Computed values

At the DFT (LDA) level, Heusler CeAg2In shows a theoretical band gap Eg of 0.0 eV. At the DFT-PBEsol level, Cu2HgGeSe3Te (Cm, no. 8) (+3.6% axial strain in the [010] direction) shows a theoretical band gap Eg of 0.0 eV. At the TASK level, orthorhombic BeSiN2 (Pna21) (+0.75% biaxial strain in the (001) plane) shows a theoretical band gap Eg of 6.6 eV. At the SCAN level, PbBeZn2Se4 (P3m1) shows a theoretical band gap Eg of 0.4 eV. According to DFT-PBEsol, Sr2AuO2I (R-3m, no. 166) has a theoretical band gap Eg of 2.4 eV. According to DFT-HSE06, θ-aluminium oxide (+1.2% axial strain in the [100] direction) has a theoretical band gap Eg of 6.6 eV. As measured, unstrained Al2O3 (θ, C2/m) has a band gap of 7.4 eV. At the evGW0@PBEsol level, AgIrS2 (P-3m1, no. 164) shows a theoretical band gap Eg of 0.9 eV. According to evGW0@r²SCAN, BaLi4Sb2 (R-3m, no. 166) has a theoretical band gap Eg of 1.3 eV. At the SCAN level, Li4CuBr5 (R3m, no. 160) (+2% axial strain in the [11-20] direction) shows a theoretical band gap Eg of 1.9 eV. At the DFT-HSE06 level, BaSrPbF6 (Imm2, no. 44) shows a theoretical band gap Eg of 6.4 eV. According to MN15-L, Sc2InN (R-3m, no. 166) (under uniaxial strain of +2% in the [0001] direction, other dimensions fixed) has a theoretical band gap Eg of 0.0 eV. According to HSE06@PBE, BaTaNO2 (P4/mmm, no. 123) has a theoretical band gap Eg of 1.7 eV. Experimentally, BaTaNO2 (alloy, Pm-3m) has a band gap of 1.87 eV (diffuse reflectance). According to DFT-r2SCAN, ZrNbSe3Te (Pm, no. 6) (+3% (001) biaxial strain, out-of-plane dimension fixed) has a theoretical band gap Eg of 0.0 eV. According to HSE12, Cu7Ag (Fm-3m) has a theoretical band gap Eg of 0.0 eV. According to PBEsol+DMFT, V4Nb2MoWSe16 (Amm2, no. 38) has a theoretical band gap Eg of 0.0 eV. According to DFT-r2SCAN, IrNiCu2 (C2/m, no. 12) (+2% (100) biaxial strain, out-of-plane dimension fixed) has a theoretical band gap Eg of 0.0 eV.